Calculated properties

orthorhombic InSc2N3 (space group No. 71), Pb replacing Sc, 1 out of 10 by DFT (LDA) (remark: doubtful: it includes the strain energy of another functional's geometry) → substitutional energy 7.33 eV
hexagonal Co5Fe (11-20) surface (space group No. 187), 4.9 Å thick layer by MACE-MPA-0 (machine-learned potential) → E_surf 2.47 J/m2
rock-salt NaBr, neutral Br vacancy, simulation box of 32 atoms by HSE06@PBE → computed largest eigenvalue gap in the neighborhood of the Fermi level 3.895 eV, computed gap between the highest occupied and lowest unoccupied levels 0.404 eV, net magnetic moment of the simulation cell (spin only) 1 Bohr magnetons, largest on-site spin moment 0.012 Bohr magnetons [expt.: undoped NaBr (NaCl structure, Fm-3m): band gap 7.5 eV (approximate value)]
CoRhAl2 (space group P4/mmm) by DFT-PBE → lattice parameter a 2.941 angstrom, c 5.829 angstrom, density ρ 7.108 g/cm³, average nearest-neighbour interatomic distance 2.518 angstrom, minimum nearest-neighbour distance 2.496 angstrom
ScGaO3 (space group Cm), Cd substituting for Sc (6-fold site), 1 in 6 by MACE-MPA-0+D3(BJ) (machine-learned potential) → substitutional energy 6.46 eV
hexagonal LiCsSO4 (space group No. 173) by DFT-PBE → lattice parameter a 5.508 angstrom, c 9.043 angstrom
alpha-PbO2-type SnO2 (100) surface (space group No. 60), 4.7 Å thick layer by MACE-MPA-0 (machine-learned potential) → E_surf 1.43 J/m2
1T-PtSe2 (space group No. 164), Bi replacing Se, 1 out of 18 by PBE+D3(BJ) (remark: doubtful) → electronic density of states near the Fermi level (within about 0.4 eV) 0.268 states/eV per atom
L11 CuNi (11-20) surface, 7.4 Å thick layer by LDA (VWN) (remark: doubtful: it includes the strain energy of another functional's geometry) → E_surf 2.63 J/m2
NiAgCu2 (space group I-4m2), (100) surface, 5.5 Å film by DFT (r2SCAN) → computed band-gap energy 0.00 eV
rhombohedral Ga2ScYO6 (space group No. 146) by DFT (r2SCAN) → G_Hill 77.82 GPa, VRH-averaged elastic modulus E 205.0 GPa, highest Γ-point phonon frequency of the simulation cell 679.2 1/cm, E_mix (ref. YGaO3 and ScGaO3, both R32) -13.29 meV per atom, Poisson's ratio from the Hill-averaged bulk and shear moduli 0.317, v_L (polycrystal) 7.297 km/s
tetragonal NiCoFe2 (110) surface (space group No. 123), 6.2 Å thick layer by EAM (force field) → E_surf 1.67 J/m2
Heusler FeCo2Si (110) surface, 6.0 Å thick layer by DFT-PBE → computed band-gap energy 0.00 eV
B20 MnSi (001) surface (space group No. 198), 8.9 Å thick layer by DFT (LDA) → net magnetic moment μ 0.70 Bohr magnetons per atom
rhombohedral Al2Ga3As4Sb (space group No. 160) by DFT-PBEsol (remark: without LO-TO splitting) → maximum zone-center phonon frequency (no LO-TO splitting) 371 1/cm
tetragonal Ni2Fe (space group No. 139) by EAM (force field) → mean atomic volume 10.5 A^3/atom
rhombohedral GeBiSbTe4 (space group No. 160), neutral antisite Te on the Sb sublattice, 28-atom supercell, referenced to the pure elements by DFT (LDA) → formation energy 0.82 eV
monoclinic ZrHfS2Te2 (space group No. 6), ultrathin sheet, 1 monolayer by PBE+D3(BJ) (remark: doubtful) → electronic density of states near the Fermi level (within about 0.2 eV) 0.201 states/eV per atom
tetragonal CuO (space group No. 131), Ag replacing Cu, doped with 12.5% silver by DFT-PBE → c 5.194 angstrom, average of the 4 shortest interatomic distances from the doping site 2.174 angstrom, volume change per atom 4.094 %
orthorhombic PdCo3 (space group No. 25), Cu replacing Co (site 3 of 3), doped with 8.33% copper by DFT (LDA) → lattice parameter a 2.549 angstrom, lattice parameter b 4.037 angstrom, c 4.386 angstrom, average of the 12 shortest interatomic distances from the doping site 2.533 angstrom, volume change per atom 0.554 %
rock-salt HfN by DFT (LDA) → mean atomic volume 11.1 A^3/atom [expt.: volume 11.53 Å³/atom (diffraction)]
HfSi2GeO8 (space group P-1) by DFT-PBE → E_form -2.42 eV atom⁻¹
IrNiSi2 (space group Pmn21) by PET-OMat-S (machine-learned potential) → E_form -0.60 eV atom⁻¹
orthorhombic CuLa2O4 (space group No. 64) by DFT (r2SCAN) → electronic density of states near the Fermi level (within about 0.4 eV) 0.136 states/eV per atom